Hg3Zn3Se4Te2 [Cm], (100) in-plane biaxial strain of -1.6%
functional: GGA-PBEsol
calculated band gap: 0.00 eV

Hg2Be3Se3Te2 [Cm], -1% [010] uniaxial strain
functional: HSE06 hybrid DFT
calculated band gap: 1.22 eV

AgIn3As2Te2 [P-4m2]
functional: HSE06 hybrid DFT
calculated band gap: 0.37 eV

Hf2NbVN4 [Cm]
functional: HSE06 hybrid DFT
calculated band gap: 0.00 eV

CrPd2Ag [P4/mmm], pressure: 8 GPa
functional: HSE06 hybrid DFT
calculated band gap: 0.00 eV

La2Cu2O5 [Pbam], biaxially strained by +1.6% in the (100) plane, cell otherwise fixed
functional: HSE06 hybrid DFT
calculated band gap: 0.00 eV

CeV2 [P6/mmm]
functional: AM05
calculated band gap: 0.00 eV

ScVO3 [Pnma], +1% [010] uniaxial strain
functional: Hartree-Fock
calculated band gap: 14.75 eV

CuAl2O4 spinel, pressure: 6 GPa
functional: r2SCAN meta-GGA
calculated band gap: 0.00 eV

Ta3Pd2 [I4/mmm], (100) in-plane biaxial strain of +3%
functional: WC
calculated band gap: 0.00 eV

YCrFeCoC [Pmmm]
functional: HISS
calculated band gap: 0.00 eV

CrFI2 [Immm]
functional: TM
calculated band gap: 0.28 eV

In4GeS3 [I4/mmm], pressure: 2 GPa
functional: r2SCAN meta-GGA
calculated band gap: 0.00 eV

Ta2Zr2S6TeSe [Cm], in the unit cell of Ta2Pt2S6TeSe
functional: GGA-PBEsol
calculated band gap: 0.00 eV

NaBa3Ta2O9 [P-3m1]
functional: r2SCAN meta-GGA
calculated band gap: 0.00 eV

Ba2IrO4 [I4/mmm], (100) in-plane biaxial strain of +1.6%
functional: OFR2
calculated band gap: 0.00 eV
experimental value: Ba2IrO4 (I4/mmm): band gap = 0.11 eV (film, 295 K, optical absorption edge)

Li4Sr4Bi3Sb [I4mm], -0.75% [100] uniaxial strain
functional: r2SCAN meta-GGA
calculated band gap: 1.04 eV

LaAgTiO4 [P4/nmm], pressure: 12 GPa
functional: HSE06 hybrid DFT
calculated band gap: 3.38 eV

Sn2PtSe6 [P-3m1]
functional: rev-vdW-DF2
calculated band gap: 0.00 eV

NaCuZrTe3 [Cmcm]
functional: GGA-PBEsol
calculated band gap: 0.00 eV

antiperovskite Yb3AlC [Pm-3m], on the lattice of Yb3InC
functional: BEEF-vdW
remark: 4f levels left out
calculated band gap: 0.00 eV

Cr4AgHgSe8 [F-43m], spins tetrahedral
functional: DFT-LDA
calculated band gap: 0.00 eV

ZrNH [F-43m]
functional: DFT-LDA
calculated band gap: 1.57 eV

HfZrSn2S8 [C2/m], (001) in-plane biaxial strain of +1.2%
functional: r2SCAN meta-GGA
calculated band gap: 0.66 eV

C5Cl3MnO5Sn [P21/c], (001) in-plane biaxial strain of +2%
functional: HSEsol
calculated band gap: 4.63 eV

LaFCl2 [R3m], +1.5% [1-100] uniaxial strain
functional: GGA-PBEsol
calculated band gap: 4.11 eV

TlOBr [Pmmn]
functional: GW (G0W0@PBEsol)
calculated band gap: 1.21 eV

1T-SiTe2 [P-3m1]
functional: HSE06 hybrid DFT
calculated band gap: 0.00 eV

GaAlSe3 [Cmc21], -1% [001] uniaxial strain
functional: rev-vdW-DF2
calculated band gap: 0.73 eV

MoCr8 [I4/mmm]
functional: DFT-LDA
calculated band gap: 0.00 eV

Ti8AgPdZn2 [I4/mmm], uniaxially strained by +1% along [001], zero transverse strain
functional: GGA-PBEsol
calculated band gap: 0.00 eV

BSe [R-3m], pressure: 3 GPa
functional: HSE06+D3
calculated band gap: 2.34 eV